DFT results

DFT-r2SCAN gives C1 O4 Si1 (space group Imm2) (at 7.5 GPa) a mean electron effective mass of 0.66 m_e. DFT-PBE gives Fe5 Ni1 (space group Cmmm) (under biaxial strain of -1.5% in the (001) plane) a lattice constant a of 3.982 Å, a lattice constant b of 8.516 Å, a lattice constant c of 4.093 Å, a density of 8.085 g/cm³, a mean distance to the nearest neighbour of 2.443 Å and a shortest distance from Ni to its first shell of neighbours of 2.446 Å. DFT-PBE predicts that Ni2SeS (space group P-6m2) has a volume of 14.5 Å³/atom. DFT-PBE predicts that Ge3 Li1 Sr2 (space group Pnnm) (ε_[010] = -3%, uniaxial) has a density of states within about 0.4 eV of the Fermi level of 0.237 states/eV per atom. Measurements on MnCO3 (R-3c) find a volume of 10.29 Å³/atom (295 K, diffraction). DFT-r2SCAN predicts that rhodochrosite (manganese carbonate) (space group R-3c) has a volume of 10.2 Å³/atom. As measured, AgGaS2 (I-42d) has a = 5.755, c = 10.28 Å (chalcopyrite, 298 K) and a density of 4.72 g/cm³ (chalcopyrite, X-ray). DFT-r2SCAN gives chalcopyrite AgGaS2 (space group I-42d) a lattice constant a of 5.750 Å, a lattice constant c of 10.40 Å, a density of 4.668 g/cm³ and a mean distance to the nearest neighbour of 2.354 Å. r²SCAN+rVV10 predicts that Sb2RuCoO6 (space group P4mm) has a net magnetic moment of 0.36 μB/atom. DFT-PBEsol gives In2AsBi (space group P-4m2) a density of 8.320 g/cm³, a mean distance to the nearest neighbour of 2.908 Å, a lattice constant a of 5.650 Å, a lattice constant c of 3.211 Å and a mean distance from the Bi site to its 10 nearest neighbours of 3.250 Å.